Simulation summary

When tetragonal VCu2NaSe4 (P-42m) is calculated with r2SCAN, the cell volume per atom is 27.5 Å^3/atom.
We ran HSE03 on Y4RuNi (I422) and found that its cell volume per atom is 24.2 Å^3/atom.
Measurements on Zr2Si (I4/mcm) find a volume of 19.39 Å³/atom (diffraction). We ran optB86b-vdW on Zr2Si (P-62m) and found that its cell volume per atom is 19.6 Å^3/atom.
We ran TM on cubic GaAuHf (F-43m) and found that its cell volume per atom is 19.7 Å^3/atom.
We ran r2SCAN+rVV10 on CoIr3Sb4Se4 (R3) and found that its cell volume per atom is 19.4 Å^3/atom.
Experiment gives LiInS2 (Pna21) a volume of 22.43 Å³/atom (diffraction). We ran HSEsol on LiInS2 (P-4m2) and found that its cell volume per atom is 22.0 Å^3/atom.
When K2Po (I4/mmm) is calculated with PET-MAD-S 1.6 (machine-learned potential), the cell volume per atom is 48.0 Å^3/atom.
In experiments on unstrained CaWO4 (I41/a), the volume is 13.03 Å³/atom (diffraction). When tetragonal calcium tungstate (I4_1/a) (+0.75% biaxial strain parallel to (001)) is calculated with PET-MAD-S 1.6 (machine-learned potential), the cell volume per atom is 13.1 Å^3/atom.
As measured, YCd (Pm-3m) has a volume of 25.72 Å³/atom (diffraction). When B2 YCd (Pm-3m) is calculated with BLYP, the cell volume per atom is 27.5 Å^3/atom.
When tetragonal Ga5RhLa (P4/mmm) is calculated with PET-OMAD-S (machine-learned potential), the cell volume per atom is 18.7 Å^3/atom.
We ran r2SCAN on tetragonal BiBa2K2Sb (P-4m2) (-0.75% biaxial strain parallel to (100)) and found that its cell volume per atom is 47.4 Å^3/atom.
When Hf2TiVN (P4/mmm) is calculated with PBEsol, the cell volume per atom is 15.5 Å^3/atom.
When rhombohedral SnZr2N (R-3m) is calculated with mBEEF, the cell volume per atom is 17.2 Å^3/atom.
When tetragonal AlZnTi2 (P4/mmm) is calculated with r2SCAN+SOC, the cell volume per atom is 15.6 Å^3/atom.
When tetragonal MnRb2Cl5Br (I4mm) is calculated with r2SCAN, the cell volume per atom is 27.9 Å^3/atom.
We ran optB88-vdW on tetragonal Sn2AlIn (P4/mmm) and found that its cell volume per atom is 25.7 Å^3/atom.